First-principles data

Ni₆Ge₂Si (#189); r2SCAN meta-GGA; formation energy per atom: -0.4 eV atom⁻¹
ordered Ge₀.₇₅Si₀.₂₅O₂ (#14); r2SCAN meta-GGA; density ρ: 5.80 g/cc; signed distance to the hull of all other phases (positive above): 51 meV/atom
PdLi₂Cl₆ (#148); vdW-DF-cx; volume per atom: 21 Å^3/atom
InAs; VASP (HSE06, coarse mesh); log10 of the direct electron Auger coefficient C_n: -27.11 cm⁶/s; valley offset ΔE from Γ to the lower of X and L: 1.16 eV
AlTlF₆ (#84); r2SCAN+rVV10; density ρ: 6.59 g/cc; signed distance to the hull of all other phases (positive above): 95 meV/atom; cohesive energy E_c: 4.32 eV atom⁻¹
TiSc (#123); r2SCAN meta-GGA; formation energy per atom: 0.1 eV atom⁻¹
Pt3Ga2Al4 (I4/mmm); r2SCAN meta-GGA; magnetization M: 0.0 Bohr magnetons per atom
ordered CsIn₀.₅Al₀.₅O₂ (#82); an optimally tuned hybrid (PBE-based, with a spin-orbit correction); theoretical difference between the minimum direct gap and the fundamental gap with the optimally tuned hybrid functional: 0.00 eV
SnAuLi₂ (#216), (110)-oriented surface; DFT (PBE); specific surface energy: 0.7 J m⁻²
Ti2GaN (P63/mmc); r2SCAN meta-GGA; density ρ: 5.78 g/cc; signed distance to the hull of all other phases (positive above): -41 meV/atom; cohesive energy E_c: 5.57 eV atom⁻¹; density of states at the Fermi level: 0.41 per eV per atom [observed: density 5.73 g/cm³ (hexagonal, calculated from lattice parameters)]
Ba₂Ge (#62); r2SCAN+rVV10; density ρ: 5.05 g/cc; signed distance to the hull of all other phases (positive above): -67 meV/atom; cohesive energy E_c: 3.50 eV atom⁻¹
LiPaO3 (Cmcm); r2SCAN+rVV10; volume per atom: 11 Å^3/atom
Cr³⁺ in Rb₂NaAlF₆; embedded-cluster CASCI(3,5) on r2SCAN orbitals; E(²E): 1.969 eV; ⁴T_2 absorption band maximum: 1.752 eV; emitted photon energy: 1.419 eV
Ce:{Lu₁₂}[Al₈](Al₁₂)O₄₈; DFT (PBEsol); unit-cell parameter of the host: 11.835 Å
PdNiO₄ (#10); HSE06 hybrid DFT; theoretical bandgap: 2.3 eV
potassium hexafluoronickelate(IV) (#225); r2SCAN+U; volume per atom: 14 Å^3/atom
Pt₂Ir₂OsNi₃ (#123); r2SCAN meta-GGA; density ρ: 17.91 g/cc; signed distance to the hull of all other phases (positive above): 30 meV/atom; cohesive energy E_c: 6.01 eV atom⁻¹; density of states at the Fermi level: 1.03 per eV per atom
Ga₂Hf₄C₃ (#166); r2SCAN meta-GGA; signed distance to the hull of all other phases (positive above): 21 meV/atom; density of states at the Fermi level: 0.15 per eV per atom
Ir4In3GeB2 (C2); r2SCAN meta-GGA; formation energy per atom: -0.2 eV atom⁻¹
PbGeS2 (P-1), (100) surface; r2SCAN+rVV10; specific surface energy: 0.3 J m⁻²
wurtzite gallium nitride; r2SCAN meta-GGA; volume per atom: 11 Å^3/atom [observed: volume 11.52 Å³/atom (diffraction)]
Sn dopant in Al₃₀Ga₁₈N₄₈ under an applied strain of +1%; our DFT code (r2SCAN, Freysoldt); depth of the (+/−) level: -0.000195 eV; effective correlation energy U: 0.0932 eV
CaBaSi (#129); DFT (PBE); magnetization M: 0.0 Bohr magnetons per atom
MoS2: monolayer MoS2 with 2 Mo and 1 Pd added, structure b6acae; our DFT code (PBEsol); E − E_start: -0.39 eV
Ni₂TbB₂C (#139); r2SCAN meta-GGA; formation energy per atom: -0.6 eV atom⁻¹
Si, doped with 10^17.15 cm⁻³ Ga, grown at 600 °C; HSE (25% exact exchange in Si, 33% in Ge) defect energies with mass action; log10 of the hole concentration in cm⁻³: 17.10
0.8 µm of In4AsP3, doped to 1e15 cm⁻³; VASP (PBE); V_BD: 21.6 V; log₁₀ of the tunnelling current density J_t at the breakdown voltage: 4.37 A/cm²; electron impact ionization threshold: 2.70 eV; electron drift velocity at the onset of breakdown: 0.600 10⁷ cm/s; field at which the hole ionization coefficient β equals 10⁴ cm⁻¹: 0.256 MV/cm
CeCs₂B₆O₁₂ (#148); r2SCAN+rVV10; volume per atom: 14 Å^3/atom
CN|Ge3|NC at +0.35% strain with 20×10¹² electrons per cm²; VASP (PBE, rigid bands); Stark shift of E_g: -22 meV
vacancy-ordered double perovskite cesium hafnium iodide; r2SCAN+rVV10; magnetization M: 0.0 Bohr magnetons per atom
GaSb–GaAs alloy (45% GaAs) doped with Zn to 10^17.8 cm⁻³, grown at 700 °C, anion share 0.7 and a hydrogen partial pressure of 10^−1 bar, with a post-growth anneal at 450 °C; VASP (PBEsol with hybrid band edges) (remark: in holes, at the solubility limit); log10 of the doping limit in cm⁻³: 20.24
zinc (#164); r2SCAN meta-GGA; density ρ: 7.41 g/cc; signed distance to the hull of all other phases (positive above): 15 meV/atom; cohesive energy E_c: 1.46 eV atom⁻¹; density of states at the Fermi level: 0.21 per eV per atom [observed: Zn (hexagonal, P63/mmc): density 7.133 g/cm³ (293 K); Zn (phase not stated): cohesive energy 31.4 kcal/mol (latent heat of vaporization)]